Q: What does RPBE give for Zr₂NiAl₃ [P6₃/mmc] (compare: mixture)?
A: The V_RPBE is 17.03 Å3/atom, the E_form (GGA-RPBE) is -0.580 eV per atom and the maximum local magnetic moment (RPBE) is 0.00 Bohr magnetons.

Task: estimate the PBE result for CrTiF5 [C2/m].
Answer: volume 15 Å3/atom

Q: What does PBE give for SrIn₂P₂ [P6₃/mmc]?
A: The volume is 27 Å3/atom.
Measurements on it find a volume of 25.86 Å³/atom (90 K, diffraction).

Task: estimate the r2SCAN result for Sc6WGe [Amm2].
Answer: crystal density 4.94 g/cm³, E_hull (compound itself excluded from the hull) 141 meV per atom, cohesive energy of the solid 4.67 eV per atom and D(EF) 0.81 per eV per atom

Q: What does r2SCAN give for Mn₂BeAs₂ [P4₂/nmc]?
A: The theoretical Eg is 0.2 eV.

Q: What does r²SCAN+rVV10 give for FeNiPt2 [P4/mmm]?
A: The crystal density is 15.66 g/cm³, the E_hull (compound itself excluded from the hull) is -24 meV per atom, the cohesive energy of the solid is 5.82 eV per atom and the D(EF) is 0.54 per eV per atom.
Experiment gives it a density of 15.39 g/cm³ (ferronickelplatinum, calculated from X-ray cell).

Task: estimate the HSE06 result for Rb₄I₃Br [R-3m].
Answer: theoretical Eg 4.7 eV

Task: estimate the r²SCAN+rVV10 result for Ag₂Ba₃O₅Br [P4/mmm].
Answer: ΔHf -1.8 eV per atom

Q: What does r²SCAN+rVV10 give for Cs₄CrReP₄ [C2/m] (remark: the magnetic order is undecided)?
A: The site magnetic moment (max.) is 1.98 Bohr magnetons, the saturation magnetisation μ_0M_s is 0.00 T, the modulus of the electron spin polarization P(EF) is 0.0 % and the energy of the lowest non-ferromagnetic order relative to the ferromagnetic state is -0.3 meV per magnetic atom.

Q: What does HSE06 give for Sn3Ir2S3 [R-3]?
A: The theoretical smallest direct gap is 0.39 eV.

Task: estimate the HSE06 result for strontium metatantalate [Cmcm].
Answer: theoretical smallest direct gap 3.96 eV
Experimentally, SrTa2O6 (orthorhombic, Pnma) has a band gap of 4.4 eV.

Task: estimate the DD-r²SCANH with spin-orbit coupling result for Lu3YAl4O12 [Pm].
Answer: theoretical Eg 9.1 eV

Q: What does r2SCAN give for YNiAs [P-62m]?
A: The volume is 18 Å3/atom.

Task: estimate the r²SCAN+U fit to orders, mean field result for SrNi₂F₆ [I-42m] (transition: Néel).
Answer: T_N^MF (total-energy mapping) 236 K

Task: estimate the r2SCAN result for Hf₆Ni₇Be₁₆ [Fm-3m].
Answer: magnetization M 0.0 μB/atom

Q: What does AFQMC on cohesion (against r²SCAN) give for bromargyrite (silver monobromide)?
A: The cohesive energy correction ΔE_coh from AFQMC is 0.09 eV per atom.